Computed values

With HSE12s, we obtain for N2NbV (space group Imm2, no. 44) (+2.4% [001] uniaxial strain) a calculated band gap of 0.00 eV.
Calculations on Ge3Si2Sn (space group I-4m2, no. 119) (-1% [001] uniaxial strain) with PBEsol on HSE06 bands with spin–orbit coupling yield a one-third of the trace of the electron mobility tensor at 300 K of 537.7 cm²/(V s), an electron mobility along the stress direction at 300 K of 19.51 cm²/(V s), an average electron mobility perpendicular to the stress at 300 K of 796.8 cm²/(V s), a Tr(μ_h)/3 at T = 300 K of 2686 cm²/(V s), a hole mobility parallel to the applied stress at 300 K of 2398 cm²/(V s) and an average hole mobility perpendicular to the stress at 300 K of 2830 cm²/(V s).
With GFN1-xTB (tight binding), we obtain for AsGa2InP2 (space group I-4m2, no. 119) (remark: without LO-TO splitting) a highest-frequency Γ mode without LO–TO splitting of 337 cm⁻¹.
With HSEsol, we obtain for Cl2HfI4Rb2 (space group C2/m, no. 12) (-1% [100] uniaxial strain) (remark: without LO-TO splitting) a highest-frequency Γ mode without LO–TO splitting of 299 cm⁻¹.
With r2SCAN meta-GGA, we obtain for CdHgSTe (space group Pmm2) a longest center-to-vertex distance in the Cd coordination polyhedron of 2.814 Å.
Calculations on BiO12Sc6Y (space group R-3, no. 148) with HSE06 hybrid DFT yield a volumetric mass density of 4.873 g/cm3, an average distance from each atom to its closest neighbor of 2.074 Å, a unit-cell edge length a of 9.059 Å, a unit-cell edge length c of 10.93 Å and an average of the 6 shortest interatomic distances from the Bi site of 2.281 Å.
With DFT (PBEsol), we obtain for Ag2InMg3 (space group P4/mmm, no. 123) a volume per atom of 19.2 Å³/atom.
Calculations on In3N7Sc4 (space group R3m, no. 160) (-3% [0001] uniaxial strain) with DFT-LDA yield a calculated band gap of 0.79 eV.
With r2SCAN meta-GGA, we obtain for Nb2CuCS2 (space group P3m1) (-1.5% biaxial strain in the (11-20) plane) (remark: without LO-TO splitting) a highest-frequency Γ mode without LO–TO splitting of 637 cm⁻¹.
Calculations on Heusler AlCu2Ti ((110) biaxial strain, ε = +2%) with r2SCAN meta-GGA yield a volume per atom of 13.7 Å³/atom. In experiments on unstrained AlCu2Ti (Fm-3m), the volume is 13.66 Å³/atom (diffraction).
Calculations on HfSn3S7Se (space group P3m1) with r2SCAN+rVV10 yield a unit-cell edge length a of 3.673 Å, a unit-cell edge length c of 23.93 Å, a volumetric mass density of 4.977 g/cm3 and an average distance from each atom to its closest neighbor of 2.577 Å.
Calculations on La3FeRu2Co6 (space group C2/m) with r2SCAN+rVV10 yield a volume per atom of 18.6 Å³/atom.